{"formula": "MnPdLaGe2", "sg": "I-4m2, tetragonal", "xc": "GGA-PBEsol", "lowest optical phonon frequency at Γ (imaginary shown as negative) [1/cm]": 75.22}
{"formula": "SrCaPt2Cd", "sg": "Imm2", "xc": "HSE", "lowest optical phonon frequency at Γ (imaginary shown as negative) [1/cm]": 76.94}
{"formula": "In4NAs3", "sg": "R3m, rhombohedral", "xc": "r²SCAN", "density of electronic states g(E) within roughly 0.2 eV on either side of the Fermi level [states/eV per atom]": 0.080}
{"formula": "LiNa3O2", "sg": "P-4m2, tetragonal", "xc": "SevenNet-l3i5+D3(BJ) (machine-learned potential)", "formation energy [eV/atom]": -1.42}
{"formula": "HfNbCN", "sg": "R3m, rhombohedral", "xc": "r²SCAN+rVV10", "density of electronic states g(E) within roughly 0.2 eV on either side of the Fermi level [states/eV per atom]": 0.325, "Fermi-surface average of vF [10⁵ m/s]": 6.771}
{"formula": "MnNi2AuN", "sg": "P4/mmm", "xc": "GGA-PBEsol", "volume [Å3/atom]": 11.2}
{"formula": "InAu4Y", "sg": "Cmmm, orthorhombic", "xc": "BLYP", "density of electronic states g(E) within roughly 0.2 eV on either side of the Fermi level [states/eV per atom]": 0.348}
{"formula": "Zn2Mg2SeTe3", "sg": "P-4m2, tetragonal", "case": "on the lattice of Cd2Zn2SeTe3", "xc": "DFT-LDA", "lowest optical phonon frequency at Γ (imaginary shown as negative) [1/cm]": 39.18}
{"formula": "Cu3Au-type CdPt3", "case": "-0.8% biaxial strain in the (001) plane", "xc": "PET-MAD-S 1.6 (machine-learned potential)", "lowest optical phonon frequency at Γ (imaginary shown as negative) [1/cm]": 110.1}
{"formula": "GaCu4Sc", "sg": "Cmmm, orthorhombic", "case": "on the lattice of YCu4Ga", "xc": "HSE", "density of electronic states g(E) within roughly 0.2 eV on either side of the Fermi level [states/eV per atom]": 0.425}
{"formula": "AlIn4N2Sb3", "sg": "R3m, rhombohedral", "xc": "PET-OMat-S (machine-learned potential)", "lowest optical phonon frequency at Γ (imaginary shown as negative) [1/cm]": 21.39}
{"formula": "In4PAs2Sb", "sg": "Pmm2, orthorhombic", "xc": "HSE", "calculated E_gap [eV]": 0.28}
{"formula": "Al2P", "sg": "P-3m1, trigonal", "xc": "HISS", "volume [Å3/atom]": 16.5}
{"formula": "V2Se2BrCl", "sg": "Pm, monoclinic", "xc": "HSE06+D3(BJ)", "remark": "doubtful: the cell and its end members may not have kept one structure", "mixing enthalpy with respect to P21/m VSeBr and P21/m VSeCl [meV per atom]": 2.635}
{"formula": "V5Sc", "sg": "Cmmm, orthorhombic", "xc": "HSE", "density of electronic states g(E) within roughly 0.2 eV on either side of the Fermi level [states/eV per atom]": 0.961}
{"formula": "BaSe3", "sg": "Cmcm, orthorhombic", "xc": "rev-vdW-DF2", "remark": "without LO-TO splitting", "highest optical phonon frequency at Γ [1/cm]": 252}
{"formula": "chalcopyrite TlAgSe2", "sg": "I-42d, tetragonal", "xc": "HSE", "formation energy [eV/atom]": -0.28}
{"formula": "NiIr2", "sg": "P-3m1, trigonal", "case": "-1% uniaxial strain along [11-20]", "xc": "HISS", "density of electronic states g(E) within roughly 0.2 eV on either side of the Fermi level [states/eV per atom]": 0.428, "spin polarization near EF [%]": 11.77, "maximum local spin moment [μ_B]": 1.372, "energy relative to the unstrained structure [meV per atom]": 2.282, "uniaxial stress (tension positive) [GPa]": -5.667}
{"formula": "Ga2In2AsSb3", "sg": "Pm, monoclinic", "xc": "MS2", "volume [Å3/atom]": 29.8}
{"formula": "AsSeCl", "sg": "P21/m, monoclinic", "xc": "HSE06+D3(BJ)", "remark": "without LO-TO splitting", "highest optical phonon frequency at Γ [1/cm]": 287}
{"formula": "BaSrCa2O4", "sg": "P4/mmm", "xc": "rigid-ion Morse (force field)", "remark": "doubtful: the cell and its end members may not have kept one structure", "mixing enthalpy with respect to Pm-3m BaSr3O4 and Pm-3m BaCa3O4 [meV per atom]": 20.75}
{"formula": "AlBN2", "sg": "P-4m2", "case": "-1% biaxial strain in the (001) plane", "xc": "PET-OMAD-S (machine-learned potential)", "mean κ_lat (T = 300 K) [W m⁻¹ K⁻¹]": 127.3, "in-plane (⊥ c) lattice thermal conductivity at room temperature [W m⁻¹ K⁻¹]": 148.6, "κph ∥ c at room temperature [W m⁻¹ K⁻¹]": 84.71, "κl,avg (300 K, no isotope scattering) [W m⁻¹ K⁻¹]": 130.6}
{"formula": "Al3GaN4", "sg": "Amm2, orthorhombic", "case": "-1.5% biaxial strain in the (001) plane, other dimensions held", "xc": "r²SCAN", "calculated direct band gap [eV]": 3.884, "experiment": "Al0.75Ga0.25N (alloy, wurtzite, P63mc): band gap 5.25 eV (film, 300 K, deep-UV photoluminescence)"}
{"formula": "chalcostibite CuSbS2", "case": "-0.8% biaxial strain in the (001) plane", "xc": "GGA-PBEsol", "volume [Å3/atom]": 19.8, "experiment": "unstrained CuSbS2 (Pnma): volume 20.70 Å³/atom (diffraction)"}
{"formula": "CaSrO2", "sg": "Pnma, orthorhombic", "xc": "r²SCAN", "volume [Å3/atom]": 15.8}
{"formula": "Ag2InGaTeSe3", "sg": "P1", "xc": "GGA-PBEsol", "transverse elastic wave velocity in the polycrystal [km s⁻¹]": 1.658, "elastic Debye temperature θD [K]": 185.1}
{"formula": "HgHf2Ti", "sg": "P4/mmm", "case": "on the lattice of MgHf2Ti", "xc": "r²SCAN", "Fermi-surface average of vF [10⁵ m/s]": 2.356}
{"formula": "ScB3N4", "sg": "Pm, monoclinic", "xc": "HSE", "remark": "without LO-TO splitting", "highest optical phonon frequency at Γ [1/cm]": 1224}
{"formula": "VCa2AsO7", "sg": "Cm, monoclinic", "case": "+0.5% uniaxial strain along [100]", "xc": "GGA-PBEsol", "energy relative to the unstrained structure [meV per atom]": 0.109, "uniaxial stress (tension positive) [GPa]": 0.482}
{"formula": "YAcRb2Te3S", "sg": "Pm, monoclinic", "xc": "TM", "volume [Å3/atom]": 37.1}
{"formula": "Cd4Zn2MgO7", "sg": "Imm2, orthorhombic", "xc": "r²SCAN+D4", "volume [Å3/atom]": 14.1}
{"formula": "Ga2ScMg", "sg": "P4/mmm, tetragonal", "xc": "r²SCAN+D3(BJ)-ATM", "volume [Å3/atom]": 17.7}